Calculated properties

We ran rev-vdW-DF2 on a nanosheet of 2H-Te2W (N = 3 layers) and found that its E_vac − E_CBM is 3.92 eV.

When LiO4I (space group I41/a) is calculated with HSE06@PBE, the computed minimum direct energy gap is 3.672 eV.

When a (001)-oriented anti-rutile NTi2 surface (film thickness 7.6 Å) is calculated with r2SCAN, the specific surface energy is 2.92 J/m^2.

We ran PBEsol on a slab model of the (11-20) surface of B2Hf (around 8 Å in thickness) and found that its E_vac − E_F is 4.32 eV.

We ran PET-OMat-S (machine-learned potential) on a (10-10)-oriented hexagonal Br3MnRb surface (space group P6_3/mmc) (film thickness 19.8 Å) and found that its specific surface energy is 0.05 J/m^2.

When InB2N3 (space group P63/mcm) is calculated with HSE06@PBE, the computed E_g is 3.42 eV.

We ran PBEsol on a (010)-oriented monoclinic AlCu2O4Sc surface (space group C2/m) (film thickness 6.1 Å) and found that its valence band maximum below the vacuum level is 4.53 eV.

We ran SevenNet-0 (machine-learned potential) on perovskite CaO3Ru and found that its V/N is 11.8 A^3/atom. In experiments on it, the volume is 11.29 Å³/atom (diffraction).